DFT-PBEsol gives CuInGeS4 (I-4) a formation energy per atom of -0.45 eV/atom.
r2SCAN+rVV10 gives Ti5NbCo6 (Immm) a formation energy per atom of -0.25 eV/atom.
PBEsol+DMFT gives CoPtNi4 (Pm) a calculated energy gap of 0.00 eV.
M05 gives tetradymite-type Sb2SeTe2 (+1.8% [1-100]/[0001] shear strain) a calculated minimum direct energy gap of 1.091 eV. In experiments on unstrained Sb2SeTe2 (R-3m), the band gap is 0.34 eV (296 K, optical transmission).